Simulation summary

Q: What does DFT (PBE) give for rock-salt AgCl in Fm-3m?
A: The average volume per atom is 22.0 Å³/atom.
As measured, it has a volume of 21.33 Å³/atom (diffraction).

Q: What does DFT-LDA give for the (100) surface of Zn3SSe2 in Cmc21 (17.6 Å film)?
A: The electron affinity (EA) is 4.22 eV.

Task: estimate the DFT (PBEsol) result for the neutral tellurium vacancy (V_Te) (site 2 of 5) in Ge2BiSbTe5 in Cm (36-atom simulation cell).
Answer: calculated energy gap between occupied and unoccupied states 0.000 eV

Task: estimate the DFT (PBEsol) result for the neutral cesium vacancy (V_Cs) in CsSeO4 in I41/amd (24-atom supercell, elemental reference states).
Answer: defect formation enthalpy ΔH_f 6.33 eV

Q: What does DFT (PBE) give for Zn4Se3O in Amm2?
A: The heat of formation is -0.74 eV per atom.

Task: estimate the GLLB-SC result for an atomically thin sheet of BiSbS3 in R3m (layer number N = 1).
Answer: calculated E_g (direct) 2.013 eV

Q: What does DFT (PBEsol) give for the (110) facet of W-Co-Ni compound W2CoNi in Pmmm (4.3 Å thick film)?
A: The average nearest-neighbor distance is 2.473 Å, the slab thickness between the outermost nuclei is 2.685 Å and the smallest interatomic separation is 2.456 Å.

Q: What does r2SCAN+D3(BJ) give for a sheet of PAsO4 in Pnma (1 layer)?
A: The ionization potential is 9.13 eV.

Task: estimate the DFT (PBE) result for iron substituting for zinc (Fe_Zn) (site 2 of 2) in ordered Mg0.25Zn0.75O in I-42m (substituted fraction x = 1/12) (remark: doubtful: the moment doesn't fit the electron count, so bands are partly filled on this k-mesh).
Answer: net spin magnetic moment per cell 4.224 μ_B and highest spin magnetic moment among all atomic sites 3.584 μ_B

Task: estimate the DFT (PBE) result for fluorine substituting for oxygen (F_O) in t-hafnium dioxide (25% F doping) (remark: doubtful).
Answer: change in average atomic volume 2.958 %

Q: What does LAK give for carbon substituting for nitrogen (C_N) (next to 4 Hf and 2 Ti) in ordered Hf0.75Ti0.25N in Pm-3m (substituted fraction x = 1/16)?
A: The mean density of states in a window of roughly ±0.4 eV centred on E_F is 0.350 states/eV per atom.

Q: What does r2SCAN meta-GGA give for GaAl3As3Bi in R3m?
A: The average volume per atom is 25.0 Å³/atom.